C44: calculated and measured

cubic perovskite KMnF3 (Pm-3m)
- calculated, DFT (PBEsol): 21.37 GPa
- calculated, B3LYP: 25 GPa
- calculated, HSEsol: 25.4 GPa
- calculated, r2SCAN meta-GGA: 25.1 GPa
- calculated, PBE0: 25.5 GPa
- expt.: 25.6 GPa (perovskite, single crystal, 298 K, Brillouin light scattering)
- expt.: 27.27 GPa (perovskite, 293 K, sound velocity)

xenotime-type LuPO4
- calculated, DFT (PBEsol): 81.57 GPa
- calculated, r2SCAN meta-GGA: 86.6 GPa
- calculated, vdW-DF2: 75.8 GPa
- calculated, HSE06 hybrid DFT: 83.2 GPa
- calculated, DFT-LDA: 87 GPa
- expt.: 84.6 GPa (Brillouin scattering)

fluorite-type BaF2
- calculated, DFT (PBEsol): 26.2 GPa
- calculated, DFT-LDA: 28.61 GPa
- calculated, DFT (PBE): 23.23 GPa
- calculated, r2SCAN meta-GGA: 26.2 GPa
- calculated, PBE0: 25.6 GPa
- expt.: 26.44 GPa (cubic, single crystal, 195 K)

B1 KBr
- calculated, r2SCAN meta-GGA: 5.25 GPa
- calculated, DFT (PBEsol): 4.99 GPa
- calculated, PBE0: 5.4 GPa
- calculated, RPBE: 5.3 GPa
- calculated, DFT (PBE): 5.2 GPa
- expt.: 5.1 GPa (cubic, single crystal, 298 K)
- expt.: 5 GPa (NaCl type, single crystal)
- expt.: 5.07 GPa (NaCl structure, single crystal, 298 K, adiabatic, ultrasonic)